Simulation summary

HSE06 predicts that a sheet of WCrO6 has a computed minimum direct energy gap of 2.534 eV.

GW (G₀W₀@PBE) predicts that ordered In0.5Al0.5Sb in P3m1, No. 156 has a computed bandgap of 0.94 eV.

r2SCAN predicts that KMgSb in P4/nmm has a theoretical density of 3.207 g/cm^3, an average nearest-neighbor distance of 3.157 angstrom, a lattice constant a of 4.821 angstrom, a c-axis lattice parameter of 8.251 angstrom and an average Sb-site bond length (4 nearest neighbors) of 2.919 angstrom. Measurements on it find a = 4.812, c = 8.202 Å (diffraction).

LDA gives rutile SnO2 in P42/mnm (+3% uniaxial strain along [001]) a mean atomic volume of 11.8 Å3/atom. In experiments on unstrained SnO2 (P42/mnm), the volume is 11.92 Å³/atom (diffraction).

LAK gives FeNi9Pt2 in Cmmm, No. 65 (remark: doubtful: it includes the strain energy of another functional's geometry) a ΔHf of -0.12 eV/atom.

SevenNet-0+D3(BJ) (machine-learned potential) gives Bi2O4RbTl in C2, No. 5 (remark: without LO-TO splitting) a highest-frequency Γ mode without LO–TO splitting of 523 cm^-1.

SevenNet-0 (machine-learned potential) predicts that Al2AsGaSb2 in P3m1, No. 156 has a lowest optical phonon frequency at Γ (imaginary shown as negative) of 46.21 cm^-1.

PBE predicts that O8Si3Ti in R3m, No. 160 (at 1.5 GPa) has a lattice constant a of 5.380 angstrom, a c-axis lattice parameter of 26.98 angstrom, a theoretical density of 1.915 g/cm^3, an average nearest-neighbor distance of 1.630 angstrom and an average Ti-site bond length (4 nearest neighbors) of 1.785 angstrom.

optB88-vdW predicts that In6Sb5Bi in P-4m2 has a computed bandgap of 0.00 eV.

LDA predicts that Cd5Se2Te3 in R-3m has a DOS within ~0.2 eV of EF of 0.336 states/eV per atom.

PBEsol gives CdGa3O12Sc3Zn2 in Cm, No. 8 (-2% uniaxial strain along [010]) a mean atomic volume of 11.5 Å3/atom.

WC predicts that a 2D sheet of SbScSeTe2 (remark: doubtful) has an electron affinity of 4.90 eV.

revPBE predicts that O6Pb2SnTi in I4mm, No. 107 (+0.5% biaxial strain in the (001) plane) has a mh* (harmonic average over directions) of 0.792 m_e, a strain energy per atom of 0.399 meV/atom and a direction-averaged in-plane stress σip (positive for tension) of 0.800 GPa.

optB88-vdW gives V2O5 in I4/mmm a DOS within ~0.2 eV of EF of 0.314 states/eV per atom.

PBE+D4 gives MgZnO2 in P-4m2 (+2% biaxial strain in the (001) plane, other dimensions held) a strain energy per atom of 7.765 meV/atom and a direction-averaged in-plane stress σip (positive for tension) of 4.874 GPa.

PET-OMAD-S (machine-learned potential) gives ordered Ge0.4Si0.6 in C2/m, No. 12 (+2.4% biaxial strain in the (001) plane) a mean atomic volume of 21.5 Å3/atom.

PET-OMAD-S (machine-learned potential) gives Cu4GaIn3O8 in P2/m, No. 10 a mean atomic volume of 13.0 Å3/atom.

PBE gives Ga2N3Y in P3m1, No. 156 a CBM effective mass of 0.18 m_e.

MACE-MPA-0 (machine-learned potential) predicts that BaMnSb2 in I4/mmm (+2.4% biaxial strain in the (001) plane, other dimensions held) (remark: not the ground state) has a strain energy per atom of 9.241 meV/atom and a direction-averaged in-plane stress σip (positive for tension) of 1.915 GPa.

vdW-DF predicts that GeSi3C4 in Pmm2 (remark: doubtful: it includes the strain energy of another functional's geometry) has a ΔHf of 0.53 eV/atom.

GFN1-xTB (tight binding) predicts that ordered NbS0.75Se1.25 in P3m1, No. 156 (-3% biaxial strain in the (0001) plane) has a strain energy per atom of 11.22 meV/atom and a direction-averaged in-plane stress σip (positive for tension) of -3.928 GPa.

MACE-MPA-0 (machine-learned potential) gives pyrochlore O7Sn2Ta2 a ΔHf of -2.40 eV/atom.

LDA predicts that FeMnTiV in P4mm, No. 99 (at 2.5 GPa) has a Fermi-surface average of vF of 3.449 10⁵ m/s.

PBEsol predicts that NaSb in P21/c, No. 14 (-2.4% biaxial strain in the (100) plane) has a computed minimum direct energy gap of 0.511 eV. In experiments on unstrained NaSb (monoclinic, P21/c), the band gap is 0.8 eV (approximate).

PBE predicts that Ag3BiGaNi3 in Pmm2, No. 25 (at 10 GPa) has a DOS within ~0.2 eV of EF of 0.597 states/eV per atom.

PET-MAD-S 1.6 (machine-learned potential) predicts that ordered AgI0.5Br0.5 in P4/nmm, No. 129 (remark: without LO-TO splitting) has a highest-frequency Γ mode without LO–TO splitting of 136 cm^-1.

PBEsol predicts that B2NP in R3m, No. 160 has a GH of 187.1 GPa, an isotropic Young's modulus in the Voigt–Reuss–Hill (VRH) scheme of 438.6 GPa, a c11 of 444.2 GPa, a c12 of 98.60 GPa, a c13 of 80.72 GPa and a c33 of 613.7 GPa.

PBE gives HfMo4N6Zr in P3m1, No. 156 (+1.6% biaxial strain in the (0001) plane) a lattice constant a of 2.975 angstrom, a c-axis lattice parameter of 17.19 angstrom, a theoretical density of 9.294 g/cm^3, an average nearest-neighbor distance of 2.220 angstrom, a shortest Mo–neighbor distance in the first coordination shell of 2.198 angstrom and a maximum distance from Mo to its first-shell neighbors of 2.233 angstrom.

r2SCAN gives NiAs-type baria (-1% biaxial strain in the (0001) plane) a computed minimum direct energy gap of 2.928 eV. In the lab, unstrained BaO (NaCl type, Fm-3m) shows a smallest direct gap of 3.98 eV (single crystal, 2 K, direct gap at X point).

PBE+D3(BJ) gives BiSb3Te6 in R3m, No. 160 a mean atomic volume of 31.9 Å3/atom.

r2SCAN gives ordered Ta0.5Nb0.5C in R-3m, No. 166 a DOS within ~0.2 eV of EF of 0.320 states/eV per atom and a Fermi-surface average of vF of 7.869 10⁵ m/s.

GFN1-xTB (tight binding) predicts that boron monophosphide in P63/mmc, No. 194 (+1% uniaxial strain along [1-100]) has a strain energy per atom of 1.733 meV/atom and a uniaxial normal stress (compression negative) of 3.526 GPa.